First-principles data

Crystal; Space group; Case; Theory; Result; experimental value
Ti8PtSn2; C2/m; -; r2SCAN; "mean Bader charge (Ti) 0.66 e; mean Bader charge (Pt) -2.29 e; mean Bader charge (Sn) -1.48 e"; -
rhombohedral Ni2SnSe3; R-3m, No. 166; -; r²SCAN+rVV10; "reflectance (450 nm) 53 %; reflectance (550 nm) 56 %; reflectance (633 nm) 59 %; reflectance (650 nm) 59 %"; -
monoclinic HfV2O6; Cm, No. 8; -; HSE06; sizes of the largest moments within atomic spheres (V) 0.76 μB; -
cubic TiAl12; Im-3, No. 204; -; r2SCAN; "interband ε2 (3 eV) 19; interband ε2 (5 eV) 4.6"; -
orthorhombic BaPtAuAl5; Imm2, No. 44; -; r2SCAN; "elastic constant (C11) 159 GPa; elastic constant (C12) 59.3 GPa; elastic constant (C13) 35.7 GPa; elastic constant (C22) 162 GPa; elastic constant (C23) 42.2 GPa; elastic constant (C33) 136 GPa"; -
hexagonal CaYIn; P63/mmc, No. 194; -; r2SCAN; resistivity times mean free path along worst axis 96.8 ×10⁻¹⁶ Ω m²; -
monoclinic CuNiZrTe3; C2/m, No. 12; -; r2SCAN; "states at the Fermi level per eV per atom of its element (Cu 3d) 0.12; states at the Fermi level per eV per atom of its element (Ni 3d) 0.98; states at the Fermi level per eV per atom of its element (Zr 4d) 0.36; states at the Fermi level per eV per atom of its element (Te 5s) 0.006; states at the Fermi level per eV per atom of its element (Te 5p) 0.29"; -
orthorhombic InGa2; Imma, No. 74; -; r2SCAN; "unscreened plasma energy of free electrons 8.11 eV; least unscreened plasma energy over polarisations 7.90 eV; lowest plasmon 12.60 eV; plasmonic quality −ε1/ε2 at 633 nm 1.5; sunlight absorbed by an opaque piece 14 %; daylight through a 10 nm film 10 %"; -
PtIr5S8; F-43m; -; r2SCAN; "elastic constant (C11) 150 GPa; elastic constant (C12) 168 GPa; elastic constant (C44) 32.6 GPa"; -
Sr3MgH8; P63mc; -; HSE06; "calculated least direct gap 4.43 eV; calculated band gap with spin-orbit coupling 3.99 eV"; -
LaAu11Sn; C2/m; -; r2SCAN; "nearest neighbours (Au–Au) 2.74 Å; nearest neighbours (Au–Sn) 2.78 Å; nearest neighbours (La–Au) 3.34 Å"; -
triclinic NpP2BrO8; P-1, No. 2; -; r2SCAN; "electrons per atom (filled shells, Br 4p) 4.6; band centre from the valence band top (filled shells, Br 4p) -1.25 eV; electrons per atom (filled shells, O 2p) 4.8; band centre from the valence band top (filled shells, O 2p) -3.75 eV"; -
ScCo2GaC; Cmcm; -; r2SCAN; magnetic moment 0.00 μB per atom; -
monoclinic AlC4N2H4Br3; C2/c, No. 15; -; r²SCAN+rVV10; electron effective mass 5.20 electron masses; -
orthorhombic Dy2OsB6; Pbam, No. 55; -; r2SCAN; "interband ε2 (3 eV) 14; interband ε2 (5 eV) 10"; -
tetragonal YPt5Al; P4/mmm, No. 123; -; r2SCAN; states at the Fermi level 0.53 per eV per atom; -
tetragonal SrRhSn; P4/nmm, No. 129; -; r2SCAN; "elastic constant (C11) 100 GPa; elastic constant (C12) 30.8 GPa; elastic constant (C13) 36.3 GPa; elastic constant (C33) 64.5 GPa; elastic constant (C44) 23.9 GPa; elastic constant (C66) 34.3 GPa"; -
monoclinic Rb2La2PaSe6; C2/m, No. 12; -; r²SCAN+rVV10; "distance to the next valence band of its spin 1.78 eV; distance to the valence top of the other spin 1.81 eV"; -
tetragonal W4Mo5Cr; P4/mmm, No. 123; -; r2SCAN; "states at the Fermi level per eV per atom of its element (W 5d) 0.37; states at the Fermi level per eV per atom of its element (Mo 4d) 0.50; states at the Fermi level per eV per atom of its element (Cr 3d) 0.67"; -
Er2Cu(SO4)2(TeO3)2; P-1; -; r²SCAN+U; volume 13.1 Å³ per atom; volume 13.23 Å³/atom (298 K, diffraction)
orthorhombic CsAlCl4; Pnma, No. 62; -; r²SCAN+rVV10; "gap slope with pressure 120 meV/GPa; calculated gap slope with log volume -1.61 eV; calculated least direct gap slope with log volume -1.61 eV; hydrostatic bulk modulus 13.4 GPa"; -
rhombohedral Cs2Mg3NpF12; R-3m, No. 166; -; r²SCAN+U; magnetic moment 0.17 μB per atom; -
monoclinic La4Rh4O11; Pm, No. 6; -; r2SCAN; distance to the next valence band 0.25 eV; -
HgI2-type ZnCl2; -; -; r²SCAN+rVV10; "energy above hull 0.0 meV/atom; cohesive energy 2.86 eV/atom; density 3.20 g/cm³"; "density 3.09 g/cm³ (β, calculated from lattice parameters); ZnCl2 (phase not stated): cohesive energy 188.6 kcal/mol (298 K, atomization enthalpy)"
orthorhombic CuCr2WO8; Cmmm, No. 65; -; r²SCAN+U; "site moments (Cu) -0.76 μB; site moments (Cr) 1.90 μB; site moments (W) 0.08 μB"; -
tetragonal Ca2Pd3CuAl4; P-4m2, No. 115; -; r2SCAN; "plasma frequency 5.27 eV; rms Fermi velocity 6.63 ×10⁵ m/s; resistivity times mean free path 12.4 ×10⁻¹⁶ Ω m²; lowest plasma frequency 4.23 eV; highest plasma frequency 5.72 eV; resistivity times mean free path along best axis 10.3 ×10⁻¹⁶ Ω m²"; -
Sc2Cr2Ge2C; I4/mmm; -; r2SCAN; "plasma frequency 1.68 eV; rms Fermi velocity 1.72 ×10⁵ m/s; resistivity times mean free path 33.7 ×10⁻¹⁶ Ω m²; lowest plasma frequency 1.56 eV; highest plasma frequency 1.89 eV; resistivity times mean free path along best axis 27.7 ×10⁻¹⁶ Ω m²"; -
tetragonal Mo9NiSi6; I-42m, No. 121; -; r2SCAN; "plasma frequency 2.16 eV; rms Fermi velocity 2.15 ×10⁵ m/s; resistivity times mean free path 25.5 ×10⁻¹⁶ Ω m²; lowest plasma frequency 1.91 eV; highest plasma frequency 2.59 eV; resistivity times mean free path along best axis 18.9 ×10⁻¹⁶ Ω m²"; -
EuAlSn; P63/mmc; 119Sn Mössbauer spectrum; r2SCAN; "isomer shift against CaSnO3 or SnO2 (Sn) 1.78 mm/s; quadrupole splitting (Sn) 0.66 mm/s; field gradient Vzz (Sn) -7.97 ×10²¹ V/m²; field gradient's asymmetry (Sn) 0.00"; -
YSc2Au4In; R-3m; -; r2SCAN; states at the Fermi level 0.46 per eV per atom; -
orthorhombic Ag4Se2F; Cmcm, No. 63; -; r2SCAN; "absorption of a small sphere in water (400 to 700 nm) 11 μm²/μm³; absorption of a small sphere in water (700 to 1350 nm) 13 μm²/μm³"; -
tetragonal La4Bi2O; I4/mmm, No. 139; -; r²SCAN+rVV10; "field gradient Vzz (Bi) -5.51 ×10²¹ V/m²; field gradient's asymmetry (Bi) 0.00; quadrupole coupling size (Bi) 56.2 MHz; highest NQR line (Bi) 9.37 MHz; field gradient Vzz (O) 6.16 ×10²¹ V/m²; field gradient's asymmetry (O) 0.00"; -